[HSE] Na3 O1 P1 S3 (space group Cmc2₁, #36), Se_S defect (5-fold site), 8.33% Se: length of lattice vector a = 9.584 Å, unit cell dimension b = 11.72 Å, lattice parameter c = 5.939 Å, mean shortest interatomic distance from the doping site = 2.230 Å, change in cell volume per atom = 1.276 %
[GGA-PBEsol] NaYP2O7 (space group P21), Li substituting for Na, 1 in 4: length of lattice vector a = 7.080 Å, unit cell dimension b = 5.281 Å, lattice parameter c = 8.703 Å, average of the 6 shortest interatomic distances from the doping site = 2.463 Å, change in cell volume per atom = -1.358 %
[r²SCAN] Ca1 O9 Ru2 Sr3 (space group P2₁/c, #14), Zr_Sr defect (site 3 of 3), 1 in 12 (remark: not the ground state): length of lattice vector a = 13.90 Å, unit cell dimension b = 5.749 Å, lattice parameter c = 9.800 Å, average of the 8 shortest interatomic distances from the doping site = 2.377 Å, change in cell volume per atom = -1.151 %
[r²SCAN] Hf5 Te8 (space group C2/m, #12): length of lattice vector a = 13.32 Å, unit cell dimension b = 8.089 Å, lattice parameter c = 9.603 Å
[r2SCAN+D3(BJ)] Br2 Cl1 Y1 (space group C2/m, #12): length of lattice vector a = 7.122 Å, unit cell dimension b = 11.94 Å, lattice parameter c = 6.733 Å, density = 3.506 g/cc, mean nearest-neighbor separation = 2.718 Å, conventional-cell β = 110.0 degrees
[r²SCAN] Pt1 Se2, two-dimensional crystal: length of lattice vector a = 3.704 Å, geometric thickness (center to center of the outermost atoms) = 2.637 Å
[HSE] ilmenite-type MgGeO3 (space group R-3), Ru substituting for Ge, 25% Ru: length of lattice vector a = 4.993 Å, lattice parameter c = 13.76 Å, average of the 6 shortest interatomic distances from the doping site = 1.980 Å, change in cell volume per atom = 2.439 %
[r²SCAN] Ir3 La2 Mn1 P4 (space group P4̄m2, #115): length of lattice vector a = 4.202 Å, lattice parameter c = 9.502 Å
[r²SCAN] Mo1 N4 Ti1 V2 (space group P3m1, #156), Sb_Mo defect, 1 in 4: length of lattice vector a = 2.832 Å, lattice parameter c = 10.83 Å, average of the 6 shortest interatomic distances from the doping site = 2.283 Å, change in cell volume per atom = 2.208 %
[r²SCAN] 4H-Ag (space group P6₃/mmc, #194), Sn_Ag defect (site 1 of 2), 1 in 36: length of lattice vector a = 2.913 Å, lattice parameter c = 9.501 Å, average of the 12 shortest interatomic distances from the doping site = 2.944 Å, change in cell volume per atom = 0.739 %
[r²SCAN] Mn3Sn (space group Fm-3m) (remark: not the ground state): length of lattice vector a = 6.383 Å, density = 7.240 g/cc, mean nearest-neighbor separation = 2.764 Å, mean Sn–neighbor distance (8 nearest neighbors) = 2.764 Å
[r²SCAN] Hf2 N5 V1 Zr2 (space group R3̄m, #166), S_N defect (next to 3 Hf and 3 Zr), 1 in 20: length of lattice vector a = 3.236 Å, lattice parameter c = 38.72 Å, average of the 6 shortest interatomic distances from the doping site = 2.481 Å
[GGA-PBEsol] Cl2 F1 Rb1 (space group Cm, #8), S_F defect, 1 in 9: length of lattice vector a = 8.662 Å, unit cell dimension b = 4.640 Å, lattice parameter c = 6.706 Å, mean shortest interatomic distance from the doping site = 2.037 Å, change in cell volume per atom = 3.467 %
[r²SCAN] Ba1 Fe1 H8 Mg2 (space group P3̄m1, #164), Ga_Mg defect, 1 in 6: length of lattice vector a = 4.479 Å, lattice parameter c = 6.993 Å, mean shortest interatomic distance from the doping site = 1.713 Å, change in cell volume per atom = -1.190 %
[r²SCAN] Au1 Sn1 Sr1 Zn2 (space group I4mm, #107): length of lattice vector a = 4.482 Å, lattice parameter c = 11.28 Å, density = 7.831 g/cc, mean nearest-neighbor separation = 2.804 Å, closest atom–atom distance = 2.619 Å
[r²SCAN] Ag1 Co7 Ta4 (space group R3̄m, #166): length of lattice vector a = 4.765 Å, lattice parameter c = 24.62 Å
[r²SCAN] Nb4N5 (space group I4/m): length of lattice vector a = 6.878 Å, lattice parameter c = 4.282 Å, density = 7.241 g/cc, mean nearest-neighbor separation = 2.111 Å, closest atom–atom distance = 2.080 Å; vs experimental value: a = 6.873, c = 4.298 Å (diffraction)
[r²SCAN] chalcopyrite CdSnAs₂ (space group I4̄2d, #122), Zr_Sn defect, 25% Zr: length of lattice vector a = 6.138 Å, lattice parameter c = 12.06 Å, average of the 4 shortest interatomic distances from the doping site = 2.606 Å, change in cell volume per atom = -0.027 %
[r²SCAN] WZ InAs, Cr_In defect, 1 in 18: length of lattice vector a = 4.301 Å, lattice parameter c = 7.040 Å, average of the 4 shortest interatomic distances from the doping site = 2.483 Å, change in cell volume per atom = -1.000 %
[r²SCAN] NiAs-type AlP (space group P63/mmc), Co substituting for Al, 1 in 18: length of lattice vector a = 3.585 Å, lattice parameter c = 5.642 Å, average of the 6 shortest interatomic distances from the doping site = 2.430 Å, change in cell volume per atom = -1.461 %
[GGA-PBEsol] Al3 Ir1 (space group Pnma, #62): length of lattice vector a = 7.078 Å, unit cell dimension b = 7.633 Å, lattice parameter c = 4.683 Å, density = 7.171 g/cc, mean nearest-neighbor separation = 2.523 Å, closest atom–atom distance = 2.519 Å
[r²SCAN] Sr2SnO4 (space group P42/ncm), Na substituting for Sn, 1 in 4: length of lattice vector a = 5.831 Å, lattice parameter c = 12.54 Å, average of the 6 shortest interatomic distances from the doping site = 2.211 Å, change in cell volume per atom = 2.307 %
[r2SCAN+D3(BJ)] As1 P1 (space group P2₁/m, #11): length of lattice vector a = 4.506 Å, unit cell dimension b = 3.418 Å, lattice parameter c = 5.941 Å, density = 3.843 g/cc, mean nearest-neighbor separation = 2.321 Å, conventional-cell β = 90.62 degrees
[r²SCAN] Ba4Au3 (space group P-1), La substituting for Ba (5-fold site), 1 in 20: length of lattice vector a = 4.765 Å, unit cell dimension b = 8.164 Å, lattice parameter c = 8.890 Å, average of the 5 shortest interatomic distances from the doping site = 3.090 Å, change in cell volume per atom = -1.216 %